Simulation summary

crystal; space group; system; theory; remark; result; experiment
SnPbS2 (110) surface; P4/mmm; 14.6 Å film; DFT (PBEsol); -; work function 3.66 eV; Sn0.5Pb0.5S (alloy, orthorhombic layered (SnS type), Pnma): work function 4.2 eV (film, (100) face, UPS)
SnGeSiN4; Pm; Ga substituting for Sn (site 1 of 2), 1 in 4; PBEsol+D3(BJ); doubtful; "net spin moment of the cell 0.163 μB; largest spin moment on one atom 0.058 μB"; -
CdHgSSe (11-20) surface; P3m1; 4.2 Å film; DFT (PBEsol); -; ionization potential 5.78 eV; -
ordered Mg0.5Zn0.5O; -; slab cut parallel to the (110) plane, about 8 Å thick ({100} on the underlying cubic axes), with Hg for the outermost Zn; DFT (PBEsol); -; work function 3.51 eV; -
L21 NbRu2Al (110) surface; -; 4.4 Å film; DFT (PBE); -; density of states within about 0.2 eV of the Fermi level 0.841 states/eV per atom; -
ordered MgS0.25Se0.75; R3m; point defect V_S (q = 0), 32-atom cell; DFT-LDA; -; "mean outward shift of the defect site's first shell of neighbours -0.145 Å; largest shift of a host atom 0.359 Å"; -
beta-iron monoboride; Pnma; -; SevenNet-0 (machine-learned potential); -; volume 8.0 Å³ per atom; volume 8.23 Å³/atom (300 K, diffraction)
SrMn2O4; C2/c; point defect Ni_Mn (site 1 of 2), 1 in 8; DFT (r2SCAN); -; "net spin moment of the cell 3 μB; largest spin moment on one atom 3.135 μB"; -